LaCuTi2O6 [P4/mmm] | MACE-MPA-0 (machine-learned potential) | bulk elastic modulus 203 GPa
barium iron zirconium oxide (BaFe2ZrO6) [P4/mmm, #123] | PET-OMat-S (machine-learned potential) | bulk elastic modulus 147 GPa
InY6Li intermetallic [P-6m2, #187], in the CaY6Li lattice | GGA-PBE | bulk elastic modulus 28 GPa
potassium tin phosphide (KSnP) [P63mc, #186], in the KSnAs lattice | r²SCAN | bulk elastic modulus 23 GPa
barium zinc silicide (BaZn4Si3) [P4/mmm, #123] | r2SCAN+rVV10 | bulk elastic modulus 75 GPa
TaTiMo2 [P2/m] | EAM (force field) | bulk elastic modulus 196 GPa
lithium silver indium sulfide (LiAgIn2S4) [I-4, #82], in the LiAgIn2Se4 lattice | PET-OMAD-S (machine-learned potential) | bulk elastic modulus 24 GPa
aluminum molybdenum carbide (AlMoC) [P31m, #157] | PET-MAD-S 1.6 (machine-learned potential) | bulk elastic modulus 201 GPa
L10 PtZn [P4/mmm, #123] | GGA-PBE | bulk elastic modulus 176 GPa
HfO2 [Pca21] | PET-OMAD-S (machine-learned potential) | bulk elastic modulus 216 GPa; vs observed: HfO2 (PbCl2 type, Pnma): bulk modulus = 340 GPa
NiCu4Al5 intermetallic [C2/m, #12] | PET-OMat-S (machine-learned potential) | bulk elastic modulus 118 GPa
MgLu2Ta intermetallic [Fm-3m, #225] | MACE-MPA-0 (machine-learned potential) (remark: doubtful: the cell is unstable against strain in DFT) | bulk elastic modulus 58 GPa
Pd [Fm-3m] | GGA-PBE | bulk elastic modulus 168 GPa; vs observed: bulk modulus = 190.9 GPa (fcc)
cadmium tin arsenide (CdSnAs2) [R-3m, #166] | PBE+D3(BJ) | bulk elastic modulus 69 GPa
In4TeSeS2 [P3m1, #156] | PBE+D3(BJ) | bulk elastic modulus 29 GPa
copper indium scandium oxide (Cu2InScO4) [P-31m, #162] | MACE-MPA-0+D3(BJ) (machine-learned potential) | bulk elastic modulus 132 GPa
Cd2Hg2S3Te [P3m1, #156] | GGA-PBE | bulk elastic modulus 45 GPa
ZrTa intermetallic [Cmmm, #65] | EAM (force field) | bulk elastic modulus 148 GPa
rubidium nitride (RbN2) [I4/mmm, #139] | PET-OMAD-S (machine-learned potential) | bulk elastic modulus 17 GPa
NbSiC2 [P3m1, #156] | PET-OMat-S (machine-learned potential) | bulk elastic modulus 186 GPa
InGaSb2 [P3m1] | GGA-PBE | bulk elastic modulus 40 GPa
Al5P3As2 [R3m, #160] | PET-MAD-S 1.6 (machine-learned potential) | bulk elastic modulus 75 GPa
B20 CoSi [P213] | GGA-PBEsol | bulk elastic modulus 241 GPa; vs observed: bulk modulus = 207 GPa
magnesium zinc oxide (Mg3Zn2O5) [R-3m, #166] | SevenNet-l3i5 (machine-learned potential) | bulk elastic modulus 155 GPa